Calculated properties

crystal & space group & system & functional & remark & magnetic moment [μB/atom] & measured \\
\hline
Mn3Zn2Al & P4/mmm & (110) facet, 3.9 Å slab & AM05 & - & 1.82 & - \\
TiVMnCo & P4mm & (110) surface, 4.1 Å film & DFT-PBEsol & - & 0.12 & - \\
Ni (nickel) & Fm-3m & - & DFT (LDA) & - & 0.61 & saturation moment per atom 0.6 μB (bulk) \\
TiCrBr3Cl3 & - & sheet & DFT-PBE & - & 0.50 & - \\
Fe2CoMn & P4/mmm & (110) facet, 5.9 Å slab & DFT-r2SCAN & - & 2.71 & - \\
FePd & R-3m & (11-20) surface, 6.8 Å film & DFT (LDA) & - & 1.67 & - \\
Co2Pt3Ni & C2/m & (100) surface, 13.1 Å film & DFT-PBEsol & - & 0.91 & - \\
MnAlGe & - & (100) film, about 10 Å thick, with Na for the outermost Mn & vdW-DF2 & - & 0.45 & - \\
MnFe2Co2 & Immm & (001) facet, 6.1 Å slab & r²SCAN+rVV10 & - & 2.46 & - \\
CsCl-type CoSi & Pm-3m & - & DFT (LDA) & - & 0.27 & - \\
CoCu3Al2 & R-3m & (11-20) facet, 3.9 Å slab & DFT-PBE & - & 0.22 & - \\
NiFe & R-3m & - & DFT-PBE & - & 1.61 & Fe0.5Ni0.5 (alloy, Fm-3m): saturation moment per atom 1.65 μB (magnetisation) \\
Fe (iron) & Fm-3m & (111) facet, 5.9 Å slab & DFT-PBEsol & doubtful & 0.72 & - \\
TiO2 (titania) & - & film with its surfaces parallel to the (110) planes, ca. 10 Å thick, outermost oxygen exchanged for selenium & DFT-PBE & - & 0.03 & - \\
MnPBr & Pca21 & (100) facet, 5.8 Å slab & DFT-PBE & not the ground state & 0.95 & - \\
hcp cobalt & - & (10-10) facet, 8.6 Å slab & DFT-PBEsol & - & 1.68 & - \\
CrCl3 (chromium trichloride) & C2/m & freestanding sheet, 2 layers thick & SCAN & - & 0.75 & - \\
MnFeAl2Sn2 & P-4m2 & - & DFT-PBE & - & 0.37 & - \\
FeB (iron monoboride) & Pnma & - & DFT-PBEsol & - & 0.55 & saturation moment per atom 0.56 μB (FeB type, bulk magnetic measurements) \\
CoAgCuPd & P3m1 & - & DFT-PBEsol & - & 0.50 & - \\
MnNi2Si & - & film with its surfaces parallel to the (110) planes, ca. 8 Å thick, outermost manganese exchanged for iron & DFT (LDA) & - & 0.94 & - \\
GdY2Fe9 & R3m & - & DFT-PBEsol & - & 1.98 & - \\
MnHgSeTe & P3m1 & - & DFT-HSE06 & not the ground state & 1.25 & - \\
NiPS4 & C2/m & sheet, 1 layer & rVV10 & - & 0.17 & - \\